1. rhombohedral Ni₃InSnS₂ in R-3m, +1.5% equibiaxial strain in (0001): r2SCAN+SOC volume 16 Å³/atom
2. L11 PtCu, ε_[11-20] = -0.5%, uniaxial: GGA-PBEsol volume 13 Å³/atom
3. hexagonal AgCuIn in P-6m2: r2SCAN meta-GGA volume 17 Å³/atom
4. orthorhombic ordered PbSnS₁.₅Te₀.₅ in Pmm2, ε_[100] = -1.2%, uniaxial: r2SCAN meta-GGA volume 28 Å³/atom
5. monoclinic ZrTaNbWS₈ in Cm: r2SCAN+D3(BJ) volume 20 Å³/atom
6. monoclinic Hg₂Cd₄S₂Te₃Se in Cm: PET-OMat-S+D3(BJ) (machine-learned potential) volume 31 Å³/atom
7. 2H-CuAlO₂ in P6₃/mmc: GGA-PBEsol volume 10 Å³/atom; vs measured: volume 9.99 Å³/atom (diffraction)
8. Al3B2P3As2 in R3m: r2SCAN meta-GGA volume 18 Å³/atom